Simulation summary

According to rev-vdW-DF2, PbBr3 (C2/m) (+1.12% shear strain between [100] and [010]) (remark: without LO-TO splitting) has a highest zone-center phonon frequency of 214 cm⁻¹.
At the r²SCAN level, BaMn2Sn2 (I4/mmm) (+1.5% shear strain between [100] and [001]) (remark: without LO-TO splitting) shows a highest zone-center phonon frequency of 189 cm⁻¹.
At the PET-OMAD-S (machine-learned potential) level, ordered Ga$_{0.5}$Al$_{0.5}$P$_{0.75}$As$_{0.25}$ (P3m1, No. 156) (remark: without LO-TO splitting) shows a highest zone-center phonon frequency of 433 cm⁻¹.
At the GGA-PBEsol level, dilithium peroxide (LiO) (P4$_2$/mnm, No. 136) (at p = 20 GPa) (remark: without LO-TO splitting) shows a highest zone-center phonon frequency of 911 cm⁻¹. Measurements on LiO (P63/mmc) at ambient pressure find a highest zone-centre phonon of 790 cm⁻¹ (powder, Raman).
At the GGA-PBEsol level, Li1 Lu1 Se1 Te1 (P3m1, No. 156) (remark: without LO-TO splitting) shows a highest zone-center phonon frequency of 355 cm⁻¹.
According to GGA-PBEsol, barium aluminum sulfide (BaAl$_2$S$_4$) (I422, No. 97) (remark: without LO-TO splitting) has a highest zone-center phonon frequency of 505 cm⁻¹.
According to PET-MAD-S 1.6 (machine-learned potential), Cd2 Rb2 Sn1 Te4 (C2/m, No. 12) (remark: without LO-TO splitting) has a highest zone-center phonon frequency of 161 cm⁻¹.
According to GGA-PBEsol, As1 Mg2 Ni3 (R$\bar{3}$m, No. 166) (remark: without LO-TO splitting) has a highest zone-center phonon frequency of 356 cm⁻¹.